{"formula": "KSr₃V₄O₁₂", "sg": "P2", "xc": "r2SCAN", "largest spin moment on one atom [μB]": 1.030}
{"formula": "Rb₂FeSe₂O₆", "sg": "R3̄m", "xc": "PBE+U", "largest spin moment on one atom [μB]": 3.760}
{"formula": "Ba₅Co₂Cr₃O₁₄", "sg": "P1", "xc": "r2SCAN", "largest spin moment on one atom [μB]": 2.660}
{"formula": "Mn₂FeSi₁₂", "sg": "P1̄", "xc": "PBE", "largest spin moment on one atom [μB]": 1.480}
{"formula": "CrVO₃", "sg": "R32", "case": "+2% biaxial strain in the (0001) plane", "xc": "PBE+U", "remark": "doubtful: the run may have ended in a false, metastable or unconverged electronic or spin state", "largest spin moment on one atom [μB]": 2.831}
{"formula": "SrBaRu2O6", "sg": "Fm-3m", "xc": "AM05", "remark": "doubtful", "largest spin moment on one atom [μB]": 1.153}
{"formula": "RbKNiF₅", "sg": "Cmcm", "xc": "r2SCAN", "largest spin moment on one atom [μB]": 0.860}
{"formula": "α-Fe₂O₃", "sg": "R3̄c", "xc": "PBEsol", "remark": "doubtful: the run may have ended in a false, metastable or unconverged electronic or spin state", "largest spin moment on one atom [μB]": 2.984, "measured": "ordered moment 5 μB (α, corundum, for Fe, approximate, neutron diffraction)"}
{"formula": "LuCoGe", "sg": "Pnma", "xc": "PBE", "largest spin moment on one atom [μB]": 0.000}
{"formula": "TaNb2Co8Ni", "sg": "Pmm2", "xc": "r2SCAN", "largest spin moment on one atom [μB]": 1.016}
{"formula": "Li₂CoCl₄", "sg": "Cmmm", "xc": "PBEsol", "largest spin moment on one atom [μB]": 2.462, "measured": "ordered moment 2.1 μB (for Co, 1.5 K, zero-field neutron powder diffraction)"}
{"formula": "Cs₂TlFeF₆", "sg": "Fm3̄m", "xc": "LDA", "largest spin moment on one atom [μB]": 4.068}
{"formula": "O3-type NaCrS₂", "xc": "PBE", "largest spin moment on one atom [μB]": 2.806, "measured": "ordered moment 3 μB (O3-type layered, rhombohedral, for Cr, quoted experimental value)"}
{"formula": "half-Heusler CePdBi", "xc": "r2SCAN", "largest spin moment on one atom [μB]": 0.972}
{"formula": "MnPTe₃", "sg": "C2", "xc": "LDA+U", "largest spin moment on one atom [μB]": 3.910}
{"formula": "MgCoF₄", "sg": "Cmmm", "xc": "PBEsol", "largest spin moment on one atom [μB]": 2.684}